DFT results

Calculations on the (100) surface plane of FeNi₆ intermetallic [No. 139] (d_slab = 6.1 Å) with DFT-PBEsol yield a net magnetic moment μ of 1.0 Bohr magnetons per atom. Calculations on the iron silicide Fe₅Si [No. 164] with DFT (LDA) yield a net magnetic moment μ of 1.5 Bohr magnetons per atom. Calculations on the (100) surface plane of palladium chromium oxide PdCrO₄ [No. 109] (d_slab = 9.5 Å) with DFT (r2SCAN) yield a net magnetic moment μ of 0.2 Bohr magnetons per atom. Calculations on Fe₂PtPdGaSi [No. 99] with DFT (r2SCAN) yield a net magnetic moment μ of 0.8 Bohr magnetons per atom. Calculations on the (110) surface plane of Ni₂Ge₃O₈ [No. 12] (d_slab = 14.6 Å) with r2SCAN+rVV10 yield a net magnetic moment μ of 0.3 Bohr magnetons per atom. In experiments on CrFe2Al (Fm-3m), the saturation moment per atom is 0.3952 μB (2 K, SQUID). With WC, we obtain for CrFe₂Al intermetallic [No. 123] a net magnetic moment μ of 0.0 Bohr magnetons per atom. Calculations on the (100) surface plane of cesium potassium osmium oxide CsK₂OsO₄ [No. 119] (d_slab = 9.6 Å) with DFT (r2SCAN) yield a net magnetic moment μ of 0.1 Bohr magnetons per atom. Calculations on the (110) surface of Hf4MnRh3 [P4/mmm] (4.5 Å film) with HISS yield a net magnetic moment μ of 0.3 Bohr magnetons per atom. With MGGAC, we obtain for CrAl intermetallic [No. 62] (remark: doubtful) a net magnetic moment μ of 0.0 Bohr magnetons per atom. With HSEsol, we obtain for the (110) surface of MnFePtNi3 [P4mm] (3.7 Å film) a net magnetic moment μ of 1.8 Bohr magnetons per atom. Calculations on La₂CrAl₃ intermetallic [No. 194] with DFT-PBEsol yield a net magnetic moment μ of 0.4 Bohr magnetons per atom. Calculations on NdCo2As2 [I4/mmm] with PBEsol+U+SOC yield a net magnetic moment μ of 1.0 Bohr magnetons per atom. With DFT (LDA), we obtain for the (110) surface plane of ZrNbMn₂ intermetallic [No. 123] (d_slab = 6.5 Å) a net magnetic moment μ of 0.6 Bohr magnetons per atom. Calculations on the (101) surface plane of MoFe₄ intermetallic [No. 87] (d_slab = 7.9 Å) with r2SCAN+rVV10 (remark: doubtful) yield a net magnetic moment μ of 1.9 Bohr magnetons per atom. Calculations on the (112̄0) surface plane of wurtzite manganese telluride [No. 186] (d_slab = 4.4 Å) with DFT (r2SCAN) (remark: not the ground state) yield a net magnetic moment μ of 2.5 Bohr magnetons per atom. Calculations on the (101) surface plane of Mn₅ZnGa₄ intermetallic [No. 123] (d_slab = 7.9 Å) with HSE03 yield a net magnetic moment μ of 2.0 Bohr magnetons per atom.